First-principles data

Q: What does optB86b-vdW give for orthorhombic NbW₃ intermetallic [Immm] (under 6 GPa pressure)?
A: The density of states within about 0.2 eV of the Fermi level is 0.390 states/eV per atom and the mean Fermi velocity is 7.922 10⁵ m/s.

Q: What does HSE06 give for ZnInF6 [R-3]?
A: The density of states within about 0.2 eV of the Fermi level is 0.363 states/eV per atom.

Task: estimate the SOGGA result for Cs2SeI4 [I4/mmm] (+1.2% biaxial strain in the (001) plane).
Answer: mean electronic relative permittivity 3.673 and long-wavelength refractive index (mean over directions) 1.916

Q: What does r²SCAN+D3(BJ)-ATM give for monoclinic Ga₅NPAs₃ [Cm]?
A: The formation energy is -0.38 eV/atom.

Q: What does MACE-MPA-0 (machine-learned potential) give for tetragonal Mo₇Rh intermetallic [P4/mmm]?
A: The lowest optical phonon at the zone centre (negative if imaginary) is 50.84 cm⁻¹.

Q: What does SevenNet-l3i5 (machine-learned potential) give for tetragonal TaIrNiZn intermetallic [I-4m2] (remark: without LO-TO splitting)?
A: The highest zone-center phonon is 179 cm-1.

Task: estimate the PET-OMAD-S+D3(BJ) (machine-learned potential) result for chalcopyrite CuBSe2 [I-42d] (-3% uniaxial strain along [001]).
Answer: energy relative to the unstrained cell 3.528 meV/atom and uniaxial stress, positive in tension -2.308 GPa

Task: estimate the LAK result for orthorhombic WCuAl intermetallic [Imma].
Answer: density of states within about 0.2 eV of the Fermi level 0.263 states/eV per atom

Task: estimate the PBEsol result for HfPtPd2 [P4/mmm].
Answer: lowest optical phonon at the zone centre (negative if imaginary) 108.9 cm⁻¹

Q: What does HSE06 give for trigonal BaZrAs₂O₈ [P-3]?
A: The calculated band gap is 5.89 eV.

Task: estimate the HSE06 result for In2AlGaAs2Sb2 [Pm] (+3% biaxial strain in the (001) plane, other dimensions held).
Answer: calculated band gap 0.21 eV

Task: estimate the r²SCAN result for chalcopyrite ZnSiP2 [I-42d] (-2% uniaxial strain along [110]).
Answer: lattice constant a 5.324 Å, lattice constant c 10.56 Å, density 3.449 g/cm³, mean distance to the nearest neighbour 2.270 Å, shortest distance from P to its first shell of neighbours 2.246 Å and longest distance from P to its first shell of neighbours 2.357 Å
Experimentally, unstrained ZnSiP2 (I-42d) has a = 5.4, c = 10.44 Å and a density of 3.39 g/cm³ (X-ray).

Task: estimate the PBEsol result for orthorhombic ZrRhPdPt intermetallic [Pmmm].
Answer: transverse speed of sound in a polycrystal 2.876 km/s and elastic Debye temperature 383.6 K

Task: estimate the PBEsol result for orthorhombic V₄AuGa intermetallic [Cmmm].
Answer: longitudinal speed of sound in a polycrystal 5.340 km/s, transverse speed of sound in a polycrystal 2.537 km/s and elastic Debye temperature 352.8 K

Q: What does optB88-vdW give for monoclinic Hf₂TiS₃Se₂Te [Cm] (remark: doubtful: it includes the strain energy of another functional's geometry)?
A: The formation energy is -1.40 eV/atom.

Q: What does r²SCAN+rVV10 give for rhombohedral tantalum carbide Ta₃C₂ [R-3m]?
A: The formation energy is -0.74 eV/atom.